First-principles data

According to r²SCAN, rhombohedral MgCu$_{2}$O$_{4}$ in R3m has a bulk modulus K of 170 GPa.
At the r²SCAN level, hexagonal Al$_{3}$PdIr$_{2}$Zr$_{3}$ in P$\bar{6}$2m shows a ΔH$_{f}$ of -0.96 eV atom⁻¹.
At the HSE06 level, La5BiSe4 in Immm shows a calculated electronic band gap of 0.00 eV.
According to r2SCAN+U, triclinic Co$_{2}$Fe$_{3}$SbP$_{6}$O$_{24}$ in P1 has a Sb 5p orbital occupancy per atom of 1.1, a centroid of the occupied Sb 5p PDOS (E$_{VBM}$ = 0) of -7.27 eV, a P 3p orbital occupancy per atom of 1.0, a centroid of the occupied P 3p PDOS (E$_{VBM}$ = 0) of -5.36 eV, an O 2p orbital occupancy per atom of 5.1 and a centroid of the occupied O 2p PDOS (E$_{VBM}$ = 0) of -3.16 eV.
According to r²SCAN, Cu3Ag2Zn4 in C2/m has an elastic modulus c$_{44}$ of 60.8 GPa, an elastic modulus c$_{55}$ of 29.2 GPa, an elastic modulus c$_{66}$ of 62.8 GPa, an elastic modulus c$_{15}$ of 27.1 GPa, an elastic modulus c$_{25}$ of -2.5 GPa and an elastic modulus c$_{35}$ of -21.1 GPa.
According to r2SCAN+rVV10, tetragonal BiAgRb$_{2}$Cl$_{6}$ in I4/m has an energy above the convex hull of 12 meV per atom, an E$_{coh}$ of 3.12 eV atom⁻¹, a D$_{calc}$ of 3.96 g/cc and a heat of formation with spin-orbit effects included of -1.555 eV atom⁻¹.
At the r²SCAN level, tetragonal Cu$_{2}$SrAs$_{2}$ in P4/nmm shows an avg. Bader charge (Sr) of 1.42 e, an avg. Bader charge (Cu) of 0.07 e and an avg. Bader charge (As) of -0.78 e.
According to r2SCAN+U, Sr3Cr2MoO9 in P-3m1 has a K/G of 1.56, a longitudinal wave velocity of 7.46 km s⁻¹, a transverse elastic wave velocity v$_{t}$ of 4.39 km s⁻¹, a mean acoustic wave velocity of 4.86 km s⁻¹, a Debye temperature of 635 K and a lower limit of lattice thermal conductivity of 1.7 W/(m K).
At the r²SCAN level, trigonal MnNaFr$_{2}$H$_{6}$ in P$\bar{3}$m1 shows a magnitude of the spin contribution to the manganese magnetic moment in the presence of SOC of 1.60 μB.
According to r2SCAN+rVV10 shifted to the HSE06 gap, triclinic C$_{12}$H$_{8}$Cl$_{2}$N$_{2}$O$_{4}$S in P$\bar{1}$ has a long-wavelength index of refraction of 1.79, a high-frequency dielectric constant of 3.20, a n at 589 nm of 1.84, a static electronic birefringence of 0.181, a refractive-index anisotropy at 589 nm of 0.200 and an Abbe number (ν$_{d}$) of 20.
At the r²SCAN level, orthorhombic TiYKO$_{4}$ in Pbcm shows a calculated electronic band gap of 2.85 eV.
According to r2SCAN+U shifted to the HSE06 gap, trigonal MnBiTlF$_{6}$ in P$\bar{3}$1c has a direct-transition absorption onset at α = 1 × 10⁴ cm⁻¹ of 4.89 eV, a calculated optical absorption onset relative to E$_{g}$ of 0.17 eV, a direct-transition absorption onset at α = 10 × 10⁴ cm⁻¹ of 5.02 eV, an α at 589 nm (direct transitions only) of 0.00 per μm and an ideal solar conversion efficiency of a 0.5 micron thick PV cell without phonon-assisted absorption of 0.0 %.
At the r2SCAN+U level, trigonal MoFe$_{2}$Sr$_{3}$O$_{9}$ in P$\bar{3}$m1 shows a shortest Mo–O bond length of 1.91 Å, a shortest Fe–O bond length of 1.92 Å and a shortest Sr–O bond length of 2.72 Å.
According to r²SCAN, orthorhombic AlCo$_{2}$Nd$_{2}$ in Immm has a Nd 5d orbital occupancy per atom of 2.3, a band center ε_5d − E$_{F}$ of occupied Nd states of -1.95 eV, a Co 3d orbital occupancy per atom of 7.8, a band center ε_3d − E$_{F}$ of occupied Co states of -2.07 eV, an Al 3p orbital occupancy per atom of 2.4 and a band center ε_3p − E$_{F}$ of occupied Al states of -2.22 eV.
According to r²SCAN, rhombohedral Sn$_{2}$Au$_{4}$MgLa in R$\bar{3}$m has a magnitude of e²qQ/h at the Mg site of 3.85 MHz, a highest-frequency Mg NQR line of 1.15 MHz, a V$_{zz}$(Sn) of 2.64 ×10²¹ V/m² and a quadrupole asymmetry parameter for tin of 0.00.
At the r2SCAN+rVV10 level, monoclinic Sr$_{6}$Te$_{3}$SeS$_{2}$ in C2/m shows a K/G of 1.54, a longitudinal wave velocity of 4.23 km s⁻¹, a transverse elastic wave velocity v$_{t}$ of 2.49 km s⁻¹, a mean acoustic wave velocity of 2.76 km s⁻¹, a Debye temperature of 258 K and a lower limit of lattice thermal conductivity of 0.50 W/(m K).
According to r²SCAN, orthorhombic Pt$_{2}$Ge in Pnma has a DOS at E$_{F}$ with SOC of 0.21 per eV per atom.
According to r2SCAN with spin–orbit coupling, Sr2GeF8 in C2/m has a valence-band spin splitting Δ$_{v}$ of 0.00 meV, a k-linear spin-splitting coefficient of the valence band of 0.00 eV Å, an energy separation of the spin-split conduction bands of 0.00 meV and a spin-splitting parameter α of the conduction band of 0.00 eV Å.
According to r2SCAN+U+rVV10, Rb2VCl4F2 in C2/m has a V/N of 24.3 Å^3/atom.
According to r2SCAN with spin–orbit coupling, orthorhombic GeRuSe in Pmn2$_{1}$ has an E$_{g}$ (r2SCAN+SOC) of 0.66 eV.
At the HSE06 level, triclinic Fe$_{14}$Sr$_{14}$O$_{39}$ in P1 shows a calculated electronic band gap of 0.78 eV.
According to HSE06, Rb3BiCd2O6 in C2/m has a calculated electronic band gap of 2.49 eV.
According to HSE06, Cs₂LiSrBr₅ in Cmc2₁ has a calculated minimum direct energy gap of 5.50 eV, a calculated electronic band gap E$_{g}$ with SOC included of 5.35 eV and a calculated minimum direct band gap with spin-orbit coupling of 5.35 eV.
At the r²SCAN level, tetragonal Nb$_{4}$O$_{5}$ in P4$_{2}$/nmc shows a K/G of 1.95, a longitudinal wave velocity of 7.69 km s⁻¹, a transverse elastic wave velocity v$_{t}$ of 4.25 km s⁻¹, a mean acoustic wave velocity of 4.73 km s⁻¹, a Debye temperature of 618 K and a lower limit of lattice thermal conductivity of 1.7 W/(m K).
According to r²SCAN, the 99Ru Mössbauer spectrum of WRu2Pt in P4/mmm has an isomeric shift of ruthenium referred to Ru metal of -0.12 mm/s, a quadrupole coupling eQV_zz at the Ru site of 0.17 mm/s, a V$_{zz}$(Ru) of 2.18 ×10²¹ V/m² and a quadrupole asymmetry parameter for ruthenium of 0.27.
At the r²SCAN level, LaRu2RhGa4 in R-3m shows an unscreened free-carrier plasma energy ħω_p of 3.92 eV, an unscreened plasma energy (minimum over polarisation directions) of 2.17 eV, an energy of the lowest plasmon mode of 16.03 eV, a solar absorptance α$_{s}$ (opaque) of 45 %, a luminous transmittance T$_{lum}$ for a 10 nm thin film of 30 % and a hyperbolic bandwidth of 0.00 eV.
According to r²SCAN, type-II clathrate Ge in Fd-3m has a V/N of 26.1 Å^3/atom. Experimentally, Ge (P43212) has a volume of 20.45 Å³/atom (diffraction).
According to r²SCAN, rhombohedral RhNi$_{7}$Mg$_{3}$Y in R3m has an Y 4d orbital occupancy per atom of 2.5, a band center ε_4d − E$_{F}$ of occupied Y states of -2.67 eV, a Ni 3d orbital occupancy per atom of 8.9, a band center ε_3d − E$_{F}$ of occupied Ni states of -1.87 eV, a Rh 4d orbital occupancy per atom of 8.5 and a band center ε_4d − E$_{F}$ of occupied Rh states of -2.64 eV.
According to r2SCAN+rVV10, hexagonal CeHICl in P6$_{3}$mc has a volume magnetization μ$_{0M}$ of 0.11 T.
At the r²SCAN level, MgMnAu4 in P4/mmm shows a log-log slope of magnetic moment versus volume of 0.28 and a hydrostatic bulk modulus of 116 GPa.
At the r2SCAN+rVV10 level, monoclinic CuTlNaBr$_{3}$ in P2$_{1}$/m shows a ΔH$_{f}$ of -1.01 eV atom⁻¹.
According to HSE06, trigonal Ca$_{2}$SF$_{2}$ in P$\bar{3}$m1 has a calculated minimum direct energy gap of 4.78 eV and a calculated electronic band gap E$_{g}$ with SOC included of 4.73 eV.